Computed values

Compound & Symmetry & Case & lab value & Theory & Remark & Result \\
\hline
WMo4S10 & Cm, #8 & under biaxial strain of +2% in the (100) plane & - & GFN1-xTB (tight binding) & doubtful & mean electron mass 0.79 electron masses \\
1T'-TaTe2 & - & - & volume 26.32 Å³/atom (diffraction) & PBE+D3(BJ) & - & volume 25.2 Å³ per atom \\
Ba2ZrPbO6 & Fm-3m, #225 & - & - & DFT (PBE) & - & calculated smallest direct gap 1.984 eV \\
Pb3Si5C4 & P3m1, #156 & 4 GPa & - & DFT-LDA & - & density of states within about 0.4 eV of the Fermi level 0.197 states/eV per atom \\
Pb2GaSbO6 & P4/mmm, #123 & +2% biaxial strain in (100), no Poisson relaxation & - & DFT (PBE) & - & mean distance to the nearest neighbour 2.152 Å; shortest distance from Ga to its first shell of neighbours 2.001 Å; longest distance from Ga to its first shell of neighbours 2.143 Å \\
Zn2SSe & P-4m2, #115 & - & - & GLLB-SC & - & calculated band gap 2.89 eV \\
W2S3Te & P3m1 & +1% uniaxial strain along [1-100] & - & rev-vdW-DF2 & - & mean electron mass 0.44 electron masses \\
CdHgSe2 & P3m1, #156 & under biaxial strain of -1% in the (0001) plane & - & PET-MAD-S 1.6 (machine-learned potential) & - & volume 29.0 Å³ per atom \\
RbGaO2 & Fd-3m, #227 & +2% biaxial strain in (001), no Poisson relaxation & - & PET-OMat-S (machine-learned potential) & - & energy relative to the unstrained cell 7.157 meV/atom; mean in-plane stress, positive in tension 2.925 GPa \\
RuAl2 & I4/mmm, #139 & uniaxial [100] strain of +1% & - & SevenNet-0 (machine-learned potential) & - & volume 14.1 Å³ per atom \\
CdAl2Se2Te2 & C2, #5 & under biaxial strain of -1.5% in the (001) plane & - & LAK & - & calculated smallest direct gap 2.353 eV \\
TaVN2 & P-6m2 & +1.2% biaxial strain in the (10-10) plane & - & DFT (PBEsol) & doubtful & density of states within about 0.2 eV of the Fermi level 0.084 states/eV per atom \\
SbNbTe4 & - & sheet, +3% uniaxial strain in its plane, at right angles to a shortest lattice vector & - & DFT-LDA & - & density of states within about 0.2 eV of the Fermi level 0.691 states/eV per atom \\
Cd2ZnSe3 & Imm2, #44 & - & - & PET-OMAD-S+D3(BJ) (machine-learned potential) & - & shear modulus (Hill average) 17.75 GPa; Young's modulus (Hill average) 48.41 GPa; Poisson's ratio (Hill average) 0.363; longitudinal speed of sound in a polycrystal 3.785 km/s; transverse speed of sound in a polycrystal 1.753 km/s; elastic Debye temperature 200.3 K \\
rocksalt InN & - & uniaxial [001] strain of -0.8% & - & DFT (PBE) & doubtful & density of states within about 0.2 eV of the Fermi level 0.015 states/eV per atom \\
Na2CaOF2 & P4/mmm & -1% biaxial strain in the (001) plane & - & DFT (PBEsol) & - & strain normal to the (001) plane 0.349 % \\
hcp Cu & P63/mmc, #194 & +2.4% biaxial strain in (11-20), no Poisson relaxation & - & PET-OMat-S (machine-learned potential) & - & lowest optical phonon at the zone centre (negative if imaginary) 84.23 cm⁻¹ \\
PbSrTi2O6 & P4/mmm & - & - & DFT (PBE) & - & volume 12.4 Å³ per atom \\
TaZnB4 & Pmmm, #47 & - & - & MACE-MPA-0 (machine-learned potential) & doubtful: it relaxed to a cell whose proportions differ from the given one's by over 8% & shear modulus (Hill average) 97.22 GPa; Young's modulus (Hill average) 257.9 GPa \\
TaMoCo6 & P-6m2, #187 & - & - & MACE-MPA-0 (machine-learned potential) & - & energy of formation -0.13 eV per atom \\
In2Al4PAs5 & P3m1, #156 & under +1.8% shear between [1-100] and [11-20] & - & rSCAN & - & density of states within about 0.4 eV of the Fermi level 0.252 states/eV per atom \\
HfMo3O8 & Immm & - & - & DFT (PBE) & - & volume 11.9 Å³ per atom \\
InGaAsSb & R3m, #160 & under biaxial strain of +1.5% in the (0001) plane & - & DFT-LDA & - & lattice constant a 4.332 Å; lattice constant c 20.97 Å; density 5.572 g/cm³; mean distance to the nearest neighbour 2.602 Å; shortest distance from As to its first shell of neighbours 2.588 Å; longest distance from As to its first shell of neighbours 2.609 Å \\
Cs2NaCuO2 & C2/m, #12 & - & - & MACE-MPA-0 (machine-learned potential) & - & lowest optical phonon at the zone centre (negative if imaginary) 52.79 cm⁻¹ \\